## ordered NbHfS₃.₅Te₀.₅ (Pm, #6)
rVV10 results
bulk modulus: 43 GPa

## NiMo₂W (P4/mmm, #123)
MACE-MPA-0 (machine-learned potential) results
bulk modulus: 275 GPa

## SnNiAg₂S₄ (I-4, #82)
PET-OMat-S (machine-learned potential) results
bulk modulus: 56 GPa

## In5AlP4Sb2 (Cm)
PET-OMAD-S (machine-learned potential) results
bulk modulus: 56 GPa

## BiCdAu₆ (Pmm2, #25)
HSE06 results
bulk modulus: 108 GPa

## W₇Al (P4/mmm, #123)
EAM (force field) results
bulk modulus: 246 GPa

## GaNiPdHf (F-43m, #216)
r2SCAN results
bulk modulus: 174 GPa

## KB₆ (Pm-3m, #221)
N12 results
bulk modulus: 129 GPa

## Co₅NiMoTi (Pmm2, #25)
PET-OMat-S (machine-learned potential) results
bulk modulus: 191 GPa

## Ni₄Co (Immm, #71)
PET-OMat-S (machine-learned potential) results
bulk modulus: 198 GPa

## CdHg₂La (Fm-3m, #225), on the lattice of LaHg2Tl
LDA results
bulk modulus: 57 GPa

## In₂PdNi₂ (P3m1, #156), on the lattice of Ni2CuIn2
r2SCAN results
bulk modulus: 149 GPa

## CsCl-type LaAg
PET-MAD-S 1.6 (machine-learned potential) results
bulk modulus: 51 GPa
experiment: bulk modulus 48.9 GPa (270 K, from measured elastic constants)

## TaV₂MgO₆ (R3, #146)
CHGNet 0.3.0 (machine-learned potential) results
bulk modulus: 110 GPa

## AlInScLi (Pmmm, #47)
PET-OMAD-S (machine-learned potential) results
remark: doubtful: it relaxed to a cell whose proportions differ from the given one's by over 8%
bulk modulus: 56 GPa

## RuCsO₃ (R-3m, #166)
SevenNet-l3i5 (machine-learned potential) results
bulk modulus: 33 GPa

## Sn₂NiSrGe (I4mm, #107)
PET-OMat-S (machine-learned potential) results
bulk modulus: 61 GPa

## HgMg₂SSe₂ (Cmc2₁, #36)
r2SCAN results
bulk modulus: 53 GPa

## ordered Hf₀.₅Ti₁.₅CN (Pmmm, #47)
MACE-MPA-0 (machine-learned potential) results
bulk modulus: 280 GPa

## NiP2 (Pa-3), on the lattice of PtP2
r2SCAN results
bulk modulus: 66 GPa

## Zn₂Cu₂F₇ (C2/m, #12)
SevenNet-l3i5 (machine-learned potential) results
remark: doubtful: the cell is unstable against strain in DFT
bulk modulus: 28 GPa

## PbInScCl₆ (P312, #149), on the lattice of ScInPbBr6
PBEsol results
bulk modulus: 8 GPa

## Al₄CoRu₃La₂ (P-4m2, #115)
PBEsol results
bulk modulus: 109 GPa

## NiCaSi₂ (R-3m, #166)
PBEsol results
bulk modulus: 91 GPa